Simulation summary

Task: estimate the HSE result for ZnCu2I4 in I-42m, no. 121.
Answer: computed energy band gap 3.09 eV
As measured, ZnCu2I4 (I-42m) has a band gap of 3.1 eV (film, optical absorption).

Task: estimate the SCAN+rVV10 result for HfSrO3 in C2/m, no. 12.
Answer: atomic volume 14.8 Å3/atom

Task: estimate the SCAN0 result for InZn2AgSe4 in I-42m, no. 121 ((001) biaxial strain, ε = -3%).
Answer: atomic volume 24.3 Å3/atom

Q: What does HSE give for δ′-NbN in P63/mmc, no. 194 ([1-100] axis strained uniaxially by +0.75%) (remark: without LO-TO splitting)?
A: The ω_max(Γ) is 690 cm-1.

Task: estimate the GGA-PBEsol result for TiSi3C4 in P3m1, no. 156 (under 2.5 GPa) (remark: without LO-TO splitting).
Answer: ω_max(Γ) 866 cm-1

Q: What does HSE give for NiO in R-3m, no. 166 ([1-100] axis strained uniaxially by -3%)?
A: The atomic volume is 9.0 Å3/atom.
In the lab, unstrained NiO (Fm-3m) shows a volume of 9.11 Å³/atom (diffraction).

Q: What does r²SCAN give for W2TaHf2N5 in P3m1, no. 156 (at the lattice parameters of Ti2TaW2N5)?
A: The 300 K lattice-scattering resistivity in the basal plane is 24.35 μΩ·cm, the phonon resistivity ρph parallel to c at T = 300 K is 152.8 μΩ·cm, the total EPC strength λ is 0.301 and the electronic MFP λe (T = 300 K) is 7.273 nm.

Task: estimate the HSE result for InZnAu4La in I-4m2, no. 119.
Answer: C33 175.8 GPa, C44 25.16 GPa, Poisson's ratio (Hill) 0.358, longitudinal sound velocity vl (polycrystalline) 3.348 km s⁻¹, transverse wave speed cT in a polycrystalline solid 1.575 km s⁻¹ and elastic-constant Debye temperature TD 193.9 K

Task: estimate the PET-OMAD-S (machine-learned potential) result for MgCdPbZnSe4 in I-4 (-1% uniaxial strain along [110]).
Answer: atomic volume 28.3 Å3/atom

Task: estimate the MACE-MPA-0 (machine-learned potential) result for ZnAu2AgBa in I-4m2, no. 119.
Answer: lowest ω_opt(Γ) (< 0 if imaginary) 39.14 cm-1

Task: estimate the DFT-LDA result for KCsH2 in R3m, no. 160.
Answer: atomic volume 23.8 Å3/atom

Q: What does PET-OMAD-S (machine-learned potential) give for GaMo3C2 in P63/mmc, no. 194?
A: The bulk modulus B is 213 GPa.

Q: What does r²SCAN give for Sr2GeSiN4 in I-4?
A: The atomic volume is 13.7 Å3/atom.

Q: What does r²SCAN give for L12 GaPt3?
A: The atomic volume is 14.9 Å3/atom.
In the lab, GaPt3 (P4/mbm) shows a volume of 14.76 Å³/atom (diffraction).

Q: What does PET-OMat-S (machine-learned potential) give for WSi5C6 in C222?
A: The bulk modulus B is 200 GPa.

Task: estimate the HSE06+D3(BJ) result for SrCaBi4O8 in Cm (+2.4% biaxial strain in the (100) plane).
Answer: computed energy band gap 3.71 eV

Task: estimate the PET-OMat-S (machine-learned potential) result for Ge3C in R3m, no. 160.
Answer: Hill-averaged shear modulus GH 46.86 GPa, Hill-averaged Young's modulus 118.0 GPa, C11 130.7 GPa, C12 43.88 GPa, C13 53.90 GPa and C33 181.3 GPa

Task: estimate the PET-OMAD-S (machine-learned potential) result for Sc6OsRu3Au2 in I4mm.
Answer: Hill-averaged shear modulus GH 55.77 GPa, Hill-averaged Young's modulus 146.8 GPa, highest phonon frequency at q = 0 for the cell used in the calculation 319.4 cm-1, energy of mixing ΔE_mix (reference states: Sc3Ru2Au and Sc3Os2Au, both in space group P4/mmm) 0.674 meV per atom, Poisson's ratio (Hill) 0.316 and longitudinal sound velocity vl (polycrystalline) 4.665 km s⁻¹

Task: estimate the AM05 result for orthorhombic NiGe in Pnma, no. 62.
Answer: atomic volume 13.1 Å3/atom
Experiment gives it a volume of 13.40 Å³/atom (diffraction).

Q: What does GGA-PBEsol give for ZnMn2Sc3 in P4/mmm, no. 123?
A: The E_form is -0.04 eV per atom.

Q: What does SG4 give for Y4HfZrZn6 in C2/m?
A: The atomic volume is 20.3 Å3/atom.

Q: What does DFT-LDA give for Li2ZrI6 in R-3 (remark: without LO-TO splitting)?
A: The ω_max(Γ) is 287 cm-1.

Q: What does r²SCAN give for BiMn2 in P4/nmm, no. 129 (remark: not the ground state; doubtful)?
A: The atomic volume is 20.2 Å3/atom.

Task: estimate the HSE result for CdIn2PbO6 in R-3.
Answer: computed direct band gap 1.425 eV and hole effective mass mh* harmonically averaged over directions 1.432 m0

Task: estimate the optPBE-vdW result for In2Ga3P4Sb in Cm, no. 8 (remark: doubtful: the gap is so narrow that the bands may be inverted).
Answer: electron band mass 0.03 m0

Task: estimate the GGA-PBEsol result for Li2K2SSe in P4mm, no. 99.
Answer: E_form -1.23 eV per atom

Task: estimate the r²SCAN result for CoPdNi2N in P4/mmm.
Answer: magnetic moment 0.67 μ_B/atom

Task: estimate the BLYP result for RbNaZn2As2 in P4mm (remark: doubtful: the gap is so narrow that the bands may be crossed or inverted).
Answer: computed energy band gap 0.08 eV

Task: estimate the HSE03 result for Bi2O2Te in I4/mmm, no. 139 (remark: without LO-TO splitting).
Answer: ω_max(Γ) 397 cm-1

Q: What does HSE give for Cd2KCsP2 in C2/m, no. 12?
A: The computed energy band gap is 1.02 eV.

Task: estimate the PET-OMAD-S (machine-learned potential) result for ZrGe2 in Fddd, no. 70 (remark: without LO-TO splitting).
Answer: ω_max(Γ) 258 cm-1

Task: estimate the SevenNet-l3i5 (machine-learned potential) result for Zn5S4Te in I-4.
Answer: C44 35.36 GPa, Poisson's ratio (Hill) 0.324, longitudinal sound velocity vl (polycrystalline) 4.695 km s⁻¹, transverse wave speed cT in a polycrystalline solid 2.398 km s⁻¹ and elastic-constant Debye temperature TD 285.7 K